* SnP2Se2S4 [P1]: HSE06 hybrid DFT calculated least direct gap 1.72 eV
* CdAl2SeS3 [R-3m]: DFT (PBE) calculated least direct gap 1.92 eV
* BaV2O6H [P1]: r²SCAN+U calculated least direct gap 1.84 eV
* Cu2CsBr3 [Cmcm]: HSE06 hybrid DFT calculated least direct gap 3.07 eV; vs experiment: optical gap 3.89 eV (powder, photoluminescence excitation peak at room temperature)
* ZnI2 [P63mc]: HSE06 hybrid DFT calculated least direct gap 1.86 eV; vs experiment: ZnI2 (I41/acd): band gap 4.75 eV
* Hf3N3SeCl [R-3m]: HSE06 hybrid DFT calculated least direct gap 3.01 eV
* Y3NaSiS7 [P63]: r²SCANh calculated least direct gap 3.36 eV, density 3.67 g/cm³, energy above competing phases 61 meV/atom; vs experiment: density 3.821 g/cm³ (hexagonal, single crystal, calculated from cell, X-ray)
* ordered Mg0.5Cd0.5S [Pmc21]: r²SCANh calculated least direct gap 3.35 eV, density 3.49 g/cm³, energy above competing phases 12 meV/atom